Task: estimate the DFT-PBEsol result for orthorhombic WSn₃O₈ in Pmmm, #47 ((100) biaxial strain, ε = +1%).
Answer: lattice parameter a 3.149 Å, unit-cell parameter b 6.823 Å, lattice parameter c 6.924 Å, volumetric mass density 7.457 g/cm3, avg. NN distance rNN 2.038 Å and minimum first-shell coordination distance d_min of W 1.940 Å

Task: estimate the DFT-PBEsol result for tetragonal Cs₂LiInI₆ in P4/mmm, #123.
Answer: lattice parameter a 5.893 Å, lattice parameter c 11.80 Å, volumetric mass density 4.656 g/cm3 and avg. NN distance rNN 3.097 Å

Task: estimate the DFT (LDA) result for tetragonal MgLu₂O₄ in I4/mmm, #139.
Answer: lattice parameter a 3.667 Å, lattice parameter c 11.29 Å, volumetric mass density 9.590 g/cm3, avg. NN distance rNN 1.964 Å, minimum first-shell coordination distance d_min of O 1.833 Å and maximum first-shell bond length around oxygen 2.063 Å

Q: What does DFT-PBEsol give for A-type scandium sesquioxide?
A: The lattice parameter a is 3.362 Å, the lattice parameter c is 5.550 Å, the volumetric mass density is 4.215 g/cm3, the avg. NN distance rNN is 2.097 Å, the minimum first-shell coordination distance d_min of Sc is 2.025 Å and the maximum first-shell bond length around scandium is 2.382 Å.
As measured, Sc2O3 (body-centred cubic, Ia-3) has a density of 3.864 g/cm³.

Q: What does DFT-PBEsol give for orthorhombic HfZrTiN₃ in Imm2, #44 (-1.5% [100] uniaxial strain)?
A: The lattice parameter a is 3.088 Å, the unit-cell parameter b is 4.450 Å, the lattice parameter c is 9.455 Å, the volumetric mass density is 9.191 g/cm3, the avg. NN distance rNN is 2.177 Å and the minimum first-shell coordination distance d_min of N is 2.162 Å.

Q: What does DFT-PBEsol give for hexagonal TaWMo₂C₄ in P6̄m2, #187 (+3% [11̄00] uniaxial strain)?
A: The lattice parameter a is 3.663 Å, the lattice parameter c is 8.572 Å, the volumetric mass density is 10.37 g/cm3, the avg. NN distance rNN is 2.081 Å, the minimum first-shell coordination distance d_min of Mo is 2.080 Å and the maximum first-shell bond length around molybdenum is 2.163 Å.

Task: estimate the DFT-PBEsol result for orthorhombic GaAl₂AsSb₂ in Imm2, #44 (at 1.5 GPa).
Answer: lattice parameter a 4.211 Å, unit-cell parameter b 12.61 Å, lattice parameter c 5.935 Å, volumetric mass density 4.658 g/cm3, avg. NN distance rNN 2.511 Å and minimum first-shell coordination distance d_min of As 2.444 Å

Task: estimate the DFT-PBE result for tetragonal perovskite CsAgF₃.
Answer: lattice parameter a 6.583 Å, lattice parameter c 8.748 Å, volumetric mass density 5.218 g/cm3, avg. NN distance rNN 2.331 Å, minimum first-shell coordination distance d_min of Cs 3.203 Å and maximum first-shell bond length around cesium 3.291 Å
Experiment gives CsAgF3 (I4/mcm) a = 6.489, c = 8.52 Å (powder, X-ray diffraction).

Task: estimate the DFT (LDA) result for Co3NiSi8 in Cmmm (+0.5% biaxial strain in the (001) plane).
Answer: lattice parameter a 7.538 Å, unit-cell parameter b 10.64 Å, lattice parameter c 3.723 Å, volumetric mass density 5.117 g/cm3, avg. NN distance rNN 2.289 Å and minimum first-shell coordination distance d_min of Co 2.285 Å

Q: What does DFT-PBEsol give for trigonal ordered Mg₀.₅Zn₀.₅O in P3m1, #156 (P3m1 chemical order, 50% hetero-pairs)?
A: The lattice parameter a is 3.267 Å, the lattice parameter c is 15.39 Å, the volumetric mass density is 4.260 g/cm3 and the avg. NN distance rNN is 1.973 Å.

Task: estimate the DFT-PBEsol result for orthorhombic Au₃CuSn₄ in Pmma, #51 (+1% [001] uniaxial strain).
Answer: lattice parameter a 5.439 Å, unit-cell parameter b 4.203 Å, lattice parameter c 15.11 Å, volumetric mass density 10.86 g/cm3, avg. NN distance rNN 2.739 Å and minimum first-shell coordination distance d_min of Cu 2.664 Å

Q: What does DFT-PBEsol give for orthorhombic HfNb₄N₅ in Immm, #71 (at 5 GPa)?
A: The lattice parameter a is 3.083 Å, the unit-cell parameter b is 4.343 Å, the lattice parameter c is 15.73 Å, the volumetric mass density is 9.777 g/cm3, the avg. NN distance rNN is 2.171 Å and the minimum first-shell coordination distance d_min of Hf is 2.163 Å.

Task: estimate the DFT-PBEsol result for rhombohedral Rb₂CdSe₂O₆ in R3̄m, #166.
Answer: lattice parameter a 5.754 Å, lattice parameter c 19.64 Å, volumetric mass density 4.754 g/cm3 and avg. NN distance rNN 1.997 Å
Experimentally, Rb2CdSe2O6 (R-3m) has a = 5.75, c = 19.669 Å (298 K, diffraction).

Q: What does DFT-r2SCAN give for hexagonal Ti₃Pb in P6₃/mmc, #194 ((0001) biaxial strain, ε = +3.6%)?
A: The lattice parameter a is 6.170 Å, the lattice parameter c is 4.680 Å, the volumetric mass density is 7.550 g/cm3, the avg. NN distance rNN is 2.917 Å, the minimum first-shell coordination distance d_min of Ti is 2.893 Å and the maximum first-shell bond length around titanium is 3.223 Å.

Task: estimate the DFT-PBEsol result for In4SbAs3 in P-43m.
Answer: lattice parameter a 6.200 Å, volumetric mass density 5.614 g/cm3 and avg. NN distance rNN 2.671 Å

Q: What does DFT-PBE give for AuCuSn2 in P-6m2 (+0.8% biaxial strain in the (0001) plane)?
A: The lattice parameter a is 4.344 Å, the lattice parameter c is 10.65 Å, the volumetric mass density is 9.499 g/cm3, the avg. NN distance rNN is 2.688 Å, the minimum first-shell coordination distance d_min of Cu is 2.468 Å and the maximum first-shell bond length around copper is 2.795 Å.

Q: What does DFT-PBEsol give for Cs2HgGeCl6 in Amm2 (+1.5% uniaxial strain along [001])?
A: The lattice parameter a is 10.43 Å, the unit-cell parameter b is 7.439 Å, the lattice parameter c is 7.616 Å, the volumetric mass density is 4.225 g/cm3, the avg. NN distance rNN is 2.763 Å and the minimum first-shell coordination distance d_min of Cl is 2.385 Å.

Q: What does PBE+U give for orthorhombic Mg₂Gd₅As₆ in Pbam, #55?
A: The lattice parameter a is 11.56 Å, the unit-cell parameter b is 13.35 Å and the lattice parameter c is 4.130 Å.

Task: estimate the DFT-PBE result for monoclinic Pt₃Cd₃SnSb in Pm, #6 ((100) biaxial strain, ε = +2%).
Answer: lattice parameter a 6.530 Å, unit-cell parameter b 3.864 Å, lattice parameter c 6.897 Å, volumetric mass density 11.12 g/cm3, avg. NN distance rNN 2.734 Å and minimum first-shell coordination distance d_min of Sn 2.634 Å

Task: estimate the DFT-PBE result for CuAu-I ordered In₀.₅Ga₀.₅As in P4̄m2, #115.
Answer: lattice parameter a 4.212 Å, lattice parameter c 5.994 Å, volumetric mass density 5.222 g/cm3 and avg. NN distance rNN 2.553 Å

Q: What does DFT-r2SCAN give for Pb2HfNbO6 in Fm-3m?
A: The lattice parameter a is 8.179 Å, the volumetric mass density is 9.491 g/cm3 and the avg. NN distance rNN is 2.198 Å.

Q: What does PBE+U give for monoclinic TlVOF₃ in P2₁, #4?
A: The lattice parameter a is 5.391 Å, the unit-cell parameter b is 5.339 Å, the lattice parameter c is 6.681 Å and the angle between the a and c axes of the conventional cell is 90.50 deg.

Task: estimate the PBE+D3(BJ) result for hexagonal ordered GaTe₀.₅Se₀.₅ in P6̄m2, #187 ((0001) biaxial strain, ε = -2%).
Answer: lattice parameter a 3.856 Å, lattice parameter c 16.46 Å, volumetric mass density 5.420 g/cm3, avg. NN distance rNN 2.504 Å, minimum first-shell coordination distance d_min of Se 2.505 Å and maximum first-shell bond length around selenium 2.505 Å

Task: estimate the DFT-r2SCAN result for Sr2AlTaO6 in P4/mmm (at 8 GPa).
Answer: lattice parameter a 3.886 Å, lattice parameter c 7.688 Å, volumetric mass density 6.853 g/cm3, avg. NN distance rNN 2.054 Å, minimum first-shell coordination distance d_min of Ta 1.943 Å and maximum first-shell bond length around tantalum 1.944 Å

Q: What does DFT-PBE give for rhombohedral InGa₃B₄O₁₂ in R32, #155 ((0001) biaxial strain, ε = -1.6%)?
A: The lattice parameter a is 9.369 Å, the lattice parameter c is 7.567 Å, the volumetric mass density is 4.843 g/cm3, the avg. NN distance rNN is 1.506 Å, the minimum first-shell coordination distance d_min of O is 1.361 Å and the maximum first-shell bond length around oxygen is 1.383 Å.

Q: What does DFT-PBEsol give for orthorhombic MnFe₂ in Fmmm, #69?
A: The lattice parameter a is 2.760 Å, the unit-cell parameter b is 3.911 Å, the lattice parameter c is 11.89 Å, the volumetric mass density is 8.619 g/cm3, the avg. NN distance rNN is 2.394 Å and the minimum first-shell coordination distance d_min of Mn is 2.394 Å.

Task: estimate the DFT-PBEsol result for orthorhombic Ba2SiO4 in Pnma (-0.75% biaxial strain in the (010) plane).
Answer: lattice parameter a 7.401 Å, unit-cell parameter b 5.791 Å, lattice parameter c 10.12 Å, volumetric mass density 5.617 g/cm3, avg. NN distance rNN 1.921 Å and minimum first-shell coordination distance d_min of Ba 2.572 Å
Experimentally, Ba2SiO4 (Pnma) has a = 7.513, b = 5.772, c = 10.225 Å (diffraction, on the paper's own axes). Experimentally, unstrained Ba2SiO4 (Pnma) has a density of 5.48 g/cm³ (Eu2+-activated phosphor).

Task: estimate the DFT-PBE result for tetragonal BaCaAs in I4/mmm, #139 (remark: doubtful).
Answer: lattice parameter a 4.839 Å

Q: What does DFT-PBEsol give for MgZn2O3 in I-4m2 (-2.4% biaxial strain in the (001) plane)?
A: The lattice parameter a is 3.160 Å, the lattice parameter c is 14.00 Å, the volumetric mass density is 4.825 g/cm3, the avg. NN distance rNN is 1.962 Å, the minimum first-shell coordination distance d_min of Zn is 1.965 Å and the maximum first-shell bond length around zinc is 1.969 Å.

Q: What does DFT-PBE give for cubic perovskite lanthanum iron oxide?
A: The lattice parameter a is 3.872 Å, the volumetric mass density is 6.942 g/cm3 and the avg. NN distance rNN is 2.097 Å.
In the lab, LaFeO3 (orthorhombic perovskite, Pbnm setting, Pnma) shows a density of 6.656 g/cm³ (X-ray density).

Task: estimate the r2SCAN+rVV10 result for CdCl2-type nickelous chloride ((0001) biaxial strain, ε = -1%).
Answer: lattice parameter a 3.410 Å, lattice parameter c 17.21 Å, volumetric mass density 3.725 g/cm3, avg. NN distance rNN 2.378 Å, minimum first-shell coordination distance d_min of Ni 2.378 Å and maximum first-shell bond length around nickel 2.378 Å
Experimentally, unstrained NiCl2 (R-3m) has a = 3.47 Å and a density of 3.54 g/cm³.

Q: What does DFT-r2SCAN give for cubic Sr₂ZrTiO₆ in Fm3̄m, #225 ((111) biaxial strain, ε = +2%)?
A: The lattice parameter a is 8.128 Å, the volumetric mass density is 5.079 g/cm3, the avg. NN distance rNN is 2.153 Å, the minimum first-shell coordination distance d_min of O is 1.973 Å, the maximum first-shell bond length around oxygen is 2.091 Å and the strain component in the direction normal to (111) is -1.427 %.